Simulation summary

Crystal & Symmetry & System & Functional & Remark & Theoretical band-gap energy [eV] & observed \\
\hline
NbRh$_5$ & Cmmm, #65 & under biaxial strain of +2.4% in the (001) plane & MS1 & - & 0.0 & - \\
CdB$_2$GeO$_6$ & R$\bar{3}$, #148 & - & HSE & - & 5.5 & - \\
MgLa$_2$SnO$_6$ & R$\bar{3}$, #148 & - & HSE & - & 6.0 & - \\
Pb$_3$Hg$_2$SSe$_4$ & R3m, #160 & constrained to the Cd$_3$Hg$_2$SSe$_4$ lattice & HISS & - & 0.5 & - \\
ThNF & R-3m & - & DD-RSH-CAM & - & 4.0 & band gap = 3.0 eV (approximate experimental value) \\
Al3PAsSb & Cm & - & GGA-PBEsol & - & 0.6 & - \\
InSbTe$_3$ & Cmc2$_1$, #36 & - & rev-vdW-DF2 & doubtful: the gap is so narrow that the bands may be crossed or inverted & 0.1 & - \\
HfNb$_3$V$_2$N$_6$ & P3m1, #156 & - & HSE & - & 0.0 & - \\
zinc monoxide & P6$_3$/m, #176 & - & HSE & - & 2.7 & ZnO (P63mc): band gap = 3.37 eV (300 K) \\
Ca$_3$Zn$_3$BiSb$_2$H$_3$ & R3, #146 & - & HSE & - & 1.4 & - \\
V$_8$TeSe$_3$ & I4mm, #107 & - & rVV10 & - & 0.0 & - \\
SnGeSi & P$\bar{3}$m1, #164 & - & SCAN+rVV10 & - & 0.0 & - \\
Li3Sb & Fm-3m & - & GGA-PBEsol & - & 0.7 & band gap = 1.25 eV (β) \\
aluminium antimonide & - & shear strain of +1.5% between the [110] and [001] directions & LDA & - & 1.0 & unstrained AlSb (sphalerite, F-43m): band gap = 1.6 eV (298 K) \\
Ag$_3$BiSe$_4$ & C2/m, #12 & - & OFR2 & - & 0.0 & - \\
ScSbS$_2$ & P1, #1 & - & HSE & - & 1.7 & - \\
Cd$_4$Zn$_2$Se$_5$Te & P3m1, #156 & under 1.5 GPa pressure & HISS+SOC & - & 0.8 & - \\
HfZr$_3$C$_4$ & Cm, #8 & constrained to the HfZr$_3$B$_4$ lattice & SG4 & - & 0.0 & - \\
AgAlO2 & Pna21 & -2.4% biaxial strain in the (001) plane & PBEsol+D3(BJ) & - & 0.8 & unstrained AgAlO2 (Pna21): band gap = 2.8 eV (powder) \\
CrB-type tantalum monoboride & - & - & rSCAN & - & 0.0 & band gap = 0 eV (a metal, no gap) \\
AgSb & P2$_1$/m, #11 & - & HSE & - & 0.0 & - \\
MgTiAu$_2$ & P6$_3$/mmc, #194 & - & PBEsol+DMFT & - & 0.0 & - \\
Zr3S4Te2 & P3m1 & -3% biaxial strain in the (0001) plane & optB88-vdW & - & 0.0 & - \\
InGa$_2$AlP$_4$ & P$\bar{4}$2m, #111 & - & DD-r²SCANH & - & 2.3 & - \\